How well do first-principles methods describe C34H30N4S2 (P-1)?

Volume
- lab: 10.35 Å³/atom (293 K, diffraction)
- calculated, r2SCAN+rVV10: 9.52 Å³/atom
- calculated, LDA: 8.815 Å³/atom
- calculated, r2SCAN+D3(BJ): 9.612 Å³/atom
- calculated, PET-OMat-S+D3(BJ) (machine-learned potential): 9.615 Å³/atom